DFT results

Within BLYP, ordered Cd1.5Zn0.5Au [No. 123] (remark: doubtful: it relaxed to a cell whose proportions differ from the given one's by over 8%) is found to have an E_form of -0.12 eV/atom. Within DFT-r2SCAN, SrBiSbSnO6 [No. 146] is found to have a V/N of 16.7 Å³/atom. Within DFT-r2SCAN, hafnium niobium antimonide (Hf2NbSb) [No. 123] is found to have an E_form of -0.38 eV/atom. Within DFT-PBEsol, In8SnPb [C2/m] (-1.6% biaxial strain in the (010) plane) is found to have a V/N of 25.9 Å³/atom. Na2H6PtO6 [No. 147] was studied in r2SCAN+D3(BJ), where its V/N equals 8.7 Å³/atom. When Na2H6PtO6 (P-3) is measured, the volume is 9.33 Å³/atom (diffraction). NaAlSnTe2Se2 [C2] was studied in DFT-PBEsol, where its theoretical band gap equals 1.40 eV. Co2VSi3 [P-4m2] was studied in DFT-PBEsol, where its DOS within ~0.2 eV of EF equals 0.471 states/eV per atom, its shear modulus (VRH average) equals 85.76 GPa, its Hill Young's modulus EH equals 224.8 GPa, its elastic modulus C11 equals 296.3 GPa, its elastic modulus C12 equals 151.9 GPa and its elastic modulus C13 equals 142.7 GPa. Ga6P2As3Sb [No. 115] ((001) in-plane biaxial strain of +2%) was studied in DFT-r2SCAN (remark: without LO-TO splitting), where its highest phonon wavenumber at q = 0 (without LO–TO splitting) equals 347 cm^-1. barium zirconium tin oxide (Ba2ZrSnO6) [No. 225] was studied in rVV10 (remark: doubtful: the cell and its end members may not have kept one structure), where its mixing energy relative to BaZrO3 and BaSnO3 in the I4/mcm structure equals -26.61 meV per atom. barium zinc phosphide (BaZn2P2) [No. 69] was studied in OFR2, where its DOS within ~0.4 eV of EF equals 0.332 states/eV per atom. Within HSE06+D3(BJ), PCl2Br [No. 1] is found to have a theoretical band gap of 3.69 eV. Hf2ZnAl3 [R-3m] was studied in DFT-PBEsol, where its V/N equals 16.6 Å³/atom. Within DFT-HSE06, scandium bismuth antimonide (Sc4BiSb3) [No. 65] (remark: without LO-TO splitting) is found to have a highest phonon wavenumber at q = 0 (without LO–TO splitting) of 249 cm^-1. Pt2Cu2AsPS4 [Cm] (at 8 GPa) was studied in HISS+SOC, where its theoretical band gap equals 1.14 eV. Within r2SCAN+D3(BJ), ZrTiSe2Te2 [P3m1] (+1% uniaxial strain along [11-20], other dimensions held) is found to have a theoretical band gap of 0.00 eV. scandium titanium boride (ScTi2B6) [No. 191] was studied in PET-OMat-S (machine-learned potential), where its E_form equals -0.97 eV/atom.